Calculated properties

VS2 (space group Pa-3), -1% biaxial strain in the (001) plane by DFT (PBEsol) (remark: doubtful) → N(E) within ~0.4 eV of E<sub>F</sub> 0.919 states/eV per atom, spin polarization near the Fermi level 52.13 %
InKSe<sub>2</sub> (space group I-42d), -2% isotropic strain within the (001) plane by PBEsol+D3(BJ) → hole conductivity effective mass (directional harmonic mean) 0.710 m0
Fe<sub>10</sub>Cr<sub>2</sub>Tm (space group Immm) by DFT (PBE) → cell volume per atom 12.5 Å3/atom
NbTaTi<sub>2</sub>N<sub>4</sub> (space group P2/m) by PET-MAD-S 1.6 (machine-learned potential) → lowest zone-center optical phonon frequency (negative if imaginary) -226.6 cm-1
GeSi<sub>2</sub> (space group C2/m), -1.5% isotropic strain within the (001) plane by DFT (PBEsol) → calculated direct band gap 0.407 eV
Bi<sub>2</sub>Lu<sub>2</sub>AsCl (space group P3m1) by r2SCAN+D3(BJ) → formation energy from the elements -0.75 eV per atom
Ta<sub>2</sub>S<sub>5</sub> (space group Pmmn) by DFT (PBEsol) → θ<sub>D</sub> from the mean sound velocity 164.6 K
WSi<sub>2</sub> (tungsten disilicide) (space group P6<sub>4</sub>22), in the unit cell of CrSi<sub>2</sub> by DFT (r2SCAN) (remark: without LO-TO splitting) → top zone-centre optical mode 518 cm-1 [experiment: WSi2 (I4/mmm): highest zone-centre phonon = 450 cm⁻¹ (film, Raman scattering)]
Ga5Al5C6P2 (space group P3m1) by MACE-MPA-0 (machine-learned potential) → lowest zone-center optical phonon frequency (negative if imaginary) 38.57 cm-1
lautite (CuAsS), (010) in-plane biaxial strain of +1%, no out-of-plane cell relaxation by DFT (r2SCAN) → E<sub>strained</sub> − E<sub>unstrained</sub> 1.917 meV per atom, average of the two in-plane principal stresses (tension taken as positive) 1.760 GPa
MoTe<sub>2</sub> (molybdenum ditelluride), two-dimensional (2D) nanosheet, ε<sub>biax</sub> = -2.4% in plane by DFT-LDA → electron affinity (EA) 3.92 eV
ScLa<sub>3</sub> (space group Imm2), uniaxial strain ε = +1.2% along [010] by MACE-MPA-0 (machine-learned potential) → cell volume per atom 34.0 Å3/atom
Ta (space group Fm-3m) by DFT (PBE) (remark: doubtful: it includes the strain energy of another functional's geometry) → ΔE vs. BCC 235.0 meV per atom
MnCdSe<sub>2</sub> (space group C2/m), +0.5% isotropic strain within the (010) plane by DFT (PBE) → maximum spin magnetic moment on a single atom 4.581 μ_B
ZrHf<sub>3</sub>S<sub>8</sub> (space group P-42m) by DFT (PBE) (remark: doubtful: it includes the strain energy of another functional's geometry) → formation energy from the elements -1.41 eV per atom
rock-salt yttrium monosulfide (space group Fm-3m), 3 GPa by DFT (r2SCAN) → N(E) within ~0.2 eV of E<sub>F</sub> 0.406 states/eV per atom, mean Fermi speed 9.597 10⁵ m/s
Nb2W2As3P5 (space group Cm), +2% uniaxial strain along [010], other dimensions held by DFT (PBEsol) (remark: doubtful: the average over energy may be far from the value at the Fermi level itself, and can even change the other way) → N(E) within ~0.4 eV of E<sub>F</sub> 0.305 states/eV per atom
Nb<sub>4</sub>O<sub>5</sub>S<sub>5</sub> (space group P-1) by LAK (remark: doubtful) → N(E) within ~0.4 eV of E<sub>F</sub> 0.217 states/eV per atom
wurtzite InN (space group P63mc), -3.6% biaxial strain in the (11-20) plane by DFT (PBE) → E<sub>strained</sub> − E<sub>unstrained</sub> 26.01 meV per atom, average of the two in-plane principal stresses (tension taken as positive) -6.933 GPa
CdZnSeTe (space group P3m1), +1.5% biaxial strain in the (11-20) plane by hybrid DFT (HSE06) → calculated direct band gap 1.387 eV
LiFeP<sub>2</sub>O<sub>7</sub> (lithium iron(III) pyrophosphate) (space group P2<sub>1</sub>), -3% [001] uniaxial strain, lateral dimensions fixed by DFT (PBE) (remark: not the ground state) → maximum spin magnetic moment on a single atom 4.082 μ_B, E<sub>strained</sub> − E<sub>unstrained</sub> 5.353 meV per atom, uniaxial stress σ (positive in tension) -4.154 GPa [experiment: unstrained LiFeP2O7 (P21): ordered moment = 4.6 μB (for Fe, at 1.5 K)]
HfSiO4 (space group Cmmm) by DFT (PBEsol) → calculated direct band gap 1.795 eV
InPt<sub>2</sub>Sb (space group P2<sub>1</sub>/m) by PET-OMat-S (machine-learned potential) → formation energy from the elements -0.37 eV per atom
GaAlN<sub>2</sub> (space group Pmma) by rev-vdW-DF2 → formation energy from the elements -0.57 eV per atom